{"formula": "spinel ZnCr2S4", "sg": "Fd-3m", "xc": "DFT-PBEsol", "maximum site-projected spin moment [Bohr magnetons]": 2.843}
{"formula": "In3Ga2", "sg": "C2/m", "xc": "MACE-MPA-0 (machine-learned potential)", "remark": "doubtful; without LO-TO splitting", "top zone-centre optical mode [cm⁻¹]": 116}
{"formula": "MoSeTe", "sg": "P-6m2", "xc": "MS2", "calculated band gap [eV]": 0.5}
{"formula": "In2AlGaS6", "sg": "R3", "xc": "DFT (r2SCAN)", "calculated E_g (direct) [eV]": 1.337}
{"formula": "GeSc2TeS3", "sg": "Imm2", "case": "biaxially strained by +1.2% in the (001) plane", "xc": "DFT (LDA)", "ΔE vs. the undeformed cell [meV/atom]": 2.731, "average in-plane stress (tensile positive) [GPa]": 1.911}
{"formula": "RuRhAl2", "sg": "Fm-3m", "case": "at the lattice parameters of RuCoAl2", "xc": "DFT-PBEsol", "elastic stiffness coefficient c44 [GPa]": 155.6, "Poisson's ratio (Voigt–Reuss–Hill average)": 0.271, "polycrystalline longitudinal elastic wave velocity v_l [km/s]": 7.533, "aggregate shear-wave velocity V_S [km/s]": 4.221, "θ_D^el [K]": 606.4}
{"formula": "AlLuO3", "sg": "P21/m", "xc": "DFT-PBEsol", "volume [Å³/atom]": 11}
{"formula": "Pt6TeSe5", "sg": "R32", "xc": "MACE-MPA-0 (machine-learned potential)", "remark": "without LO-TO splitting", "top zone-centre optical mode [cm⁻¹]": 179}
{"formula": "Pd5PbSn", "sg": "R3m", "xc": "DFT-PBE", "volume [Å³/atom]": 18}
{"formula": "CaTiFe4", "sg": "F-43m", "xc": "DFT-PBEsol", "remark": "doubtful", "ρ_calc [g/cm3]": 6.301, "average nearest-neighbor distance [Å]": 2.572, "cell length a [Å]": 6.898, "mean Ti-site bond distance (CN = 16) [Å]": 2.891}
{"formula": "HfZr2NbSi4", "sg": "Pmm2", "xc": "DFT-PBEsol", "electronic density of states near the Fermi level (within about 0.2 eV) [states/eV per atom]": 0.504}
{"formula": "AgCuF2", "sg": "P4/mmm", "xc": "r2SCAN+D3(BJ)", "average Fermi velocity [10⁵ m/s]": 1.656}
{"formula": "Cu3CoN", "sg": "R3m", "xc": "PET-OMat-S (machine-learned potential)", "remark": "without LO-TO splitting", "top zone-centre optical mode [cm⁻¹]": 707}
{"formula": "TiTaGe2", "sg": "Pmm2", "case": "-1% biaxial strain in the (100) plane", "xc": "DFT-PBEsol", "cell length a [Å]": 2.998, "b-axis lattice constant [Å]": 4.173, "c [Å]": 5.107, "ρ_calc [g/cm3]": 9.721, "average nearest-neighbor distance [Å]": 2.691, "shortest Ge nearest-neighbour distance [Å]": 2.681}
{"formula": "RuCo2Si6", "sg": "P-3m1", "xc": "PET-OMat-S (machine-learned potential)", "remark": "without LO-TO splitting", "top zone-centre optical mode [cm⁻¹]": 356}
{"formula": "InGaAlP3", "sg": "P3m1", "case": "applied [1-100]–[0001] shear of +1.2%", "xc": "DFT (LDA)", "directional harmonic mean hole mass ⟨1/m_h*⟩⁻¹ [mₑ]": 0.238, "ΔE vs. the undeformed cell [meV/atom]": 0.375, "shear stress component [GPa]": 0.467}
{"formula": "matlockite-type BaFI", "sg": "P4/nmm", "case": "-0.75% uniaxial strain along [110]", "xc": "DFT (r2SCAN)", "remark": "doubtful", "directional harmonic mean hole mass ⟨1/m_h*⟩⁻¹ [mₑ]": 1.014}
{"formula": "WMoO6", "sg": "P4mm", "case": "biaxially strained by -1.6% in the (001) plane", "xc": "PET-OMat-S (machine-learned potential)", "volume [Å³/atom]": 14}
{"formula": "Nb3WMo3", "sg": "R3m", "case": "ε_biax = +3% in the (0001) plane, all other strains zero", "xc": "DFT (LDA)", "electronic density of states near the Fermi level (within about 0.2 eV) [states/eV per atom]": 0.855}
{"formula": "boron nitride (BN)", "sg": "F-43m", "case": "biaxially strained by -0.8% in the (001) plane", "xc": "DFT-PBE", "ρ_calc [g/cm3]": 3.507, "average nearest-neighbor distance [Å]": 1.563, "shortest N nearest-neighbour distance [Å]": 1.563, "d_max from N to its first coordination shell [Å]": 1.563, "strain perpendicular to the (001) plane [%]": 0.343, "experiment": "unstrained BN (cubic, zincblende, F-43m): density 3.48 g/cm³ (theoretical density)"}
{"formula": "KLiO8Br2", "sg": "R-3m", "case": "under 5 GPa", "xc": "PBE0@PBE", "calculated band gap [eV]": 5.8}
{"formula": "Hf2ZrTiO8", "sg": "P2/m", "xc": "DFT-PBEsol", "cell length a [Å]": 4.757, "b-axis lattice constant [Å]": 3.159, "c [Å]": 9.530, "ρ_calc [g/cm3]": 7.237, "average nearest-neighbor distance [Å]": 2.028, "conventional unit-cell parameter β [deg]": 90.26}
{"formula": "Ni5Al3", "sg": "Cmmm", "case": "ε_biax = -3% in the (001) plane, all other strains zero", "xc": "PET-OMat-S (machine-learned potential)", "ΔE vs. the undeformed cell [meV/atom]": 27.89, "average in-plane stress (tensile positive) [GPa]": -13.84}
{"formula": "AgCuS2", "sg": "P21/c", "case": "biaxially strained by +1.2% in the (001) plane", "xc": "DFT-PBE", "d_max from Ag to its first coordination shell [Å]": 2.548, "strain perpendicular to the (001) plane [%]": -1.310}
{"formula": "NaLi2H3", "sg": "P-3m1", "case": "+1% [11-20] uniaxial strain", "xc": "DFT-PBEsol", "cell length a [Å]": 3.030, "c [Å]": 7.422, "ρ_calc [g/cm3]": 1.116, "average nearest-neighbor distance [Å]": 2.104, "shortest Li nearest-neighbour distance [Å]": 2.067, "d_max from Li to its first coordination shell [Å]": 2.093}
{"formula": "strontium hafnium oxide (SrHfO3)", "sg": "Cmcm", "xc": "MS2", "remark": "doubtful: it includes the strain energy of another functional's geometry", "total energy with respect to the P4/mbm structure [meV/atom]": -7.44}
{"formula": "Ca2CrO2Cl2", "sg": "I4/mmm", "xc": "DFT-PBEsol", "remark": "not the ground state", "formation enthalpy [eV atom⁻¹]": -2.3}
{"formula": "CaCdAsI", "sg": "Pmm2", "case": "under 1 GPa", "xc": "GLLB-SC", "electron band mass [mₑ]": 0.23}
{"formula": "SO2", "sg": "P43212", "xc": "PET-OMAD-S (machine-learned potential)", "bulk modulus B [GPa]": 4}
{"formula": "cubic BaZrO3", "sg": "Pm-3m", "case": "-2% biaxial strain in the (111) plane", "xc": "MACE-MPA-0 (machine-learned potential)", "volume [Å³/atom]": 15, "experiment": "unstrained BaZrO3 (Pm-3m): volume 14.73 Å³/atom (diffraction)"}
{"formula": "WMoS3Se", "sg": "P3m1", "xc": "PBE+D3(BJ)", "cell length a [Å]": 3.180, "c [Å]": 12.26, "ρ_calc [g/cm3]": 7.036, "average nearest-neighbor distance [Å]": 2.425}
{"formula": "Ge4SSe3", "sg": "Pm", "xc": "DFT (LDA)", "remark": "doubtful", "directional harmonic mean hole mass ⟨1/m_h*⟩⁻¹ [mₑ]": 0.544}